formula  space group  system  functional  result  experimental value
Al4Ge3O12  #12  -  derived from a search for surface states (r2SCAN)  share of the crystal's semilocal gap that the face keeps 73 %  -
TaRbO3  #160  -  r2SCAN  calculated band gap 2.93 eV  -
AlIn2CaH4  #121  -  r2SCAN+rVV10  density 3.95 g/cm³; cohesive energy 2.59 eV/atom; states at Fermi level 0.255 per eV per atom  -
Sc3SiB4  #47  -  r2SCAN  shear modulus 152 GPa; Young's modulus 346 GPa  -
CsK2  Fd-3m  -  r2SCAN  volume 92.7 Å³ per atom  CsK2 (P63/mmc): volume 87.50 Å³/atom (diffraction)
Na2S2O7  #2  -  r2SCAN  energy of formation -1.75 eV per atom  formation enthalpy -1925.1 kJ/mol (298 K)
RbGeON  #46  (010)-oriented surface  r2SCAN  surface energy 0.71 J/m²  -
Ta8Ir8Sr15NaO48  #1  (101)-oriented surface  r2SCAN  surface energy 1.58 J/m²  -
Pd17Se15  Pm-3m  (110) surface, slab: large  learned potential, on a structure that it relaxed and DFT didn't  adsorption energy of C by a learned potential, on a structure that it relaxed and DFT didn't 3.25 eV; adsorption energy of CH3 by a learned potential, on a structure that it relaxed and DFT didn't 0.51 eV; adsorption energy of C less that of CH3 by a learned potential, on a structure that it relaxed and DFT didn't 2.74 eV  -
Al4Co  #65  -  r2SCAN, from the Fermi surface  mean plasma frequency 4.68 eV  -
Li2TiCl6  R-3  -  r2SCAN+rVV10  bulk modulus 20 GPa  -
Mg9W12O2H2S24Br16  #143  -  r2SCAN  volume 22.5 Å³ per atom  -